Calculated properties

rhombohedral ZrNbCN (R3m), with the lattice vectors of VZrCN by PBEsol+DMFT → max. long-lived d moment (PM state) 0.047 μ_B, largest instantaneous d-shell magnetic moment 1.635 μ_B, quasiparticle mass enhancement 1.048
CuPN2 (I-42d), -0.8% biaxial strain in the (110) plane by DFT (r2SCAN) → lattice constant a 4.457 Å, c-axis lattice parameter 7.631 Å, mass per unit volume 5.369 g cm⁻³, mean nearest-neighbor separation 1.751 Å, minimum first-shell distance around P 1.643 Å, longest center-to-vertex distance in the P coordination polyhedron 1.645 Å; vs experimental value: unstrained CuPN2 (I-42d): a = 4.503, c = 7.616 Å (powder X-ray diffraction)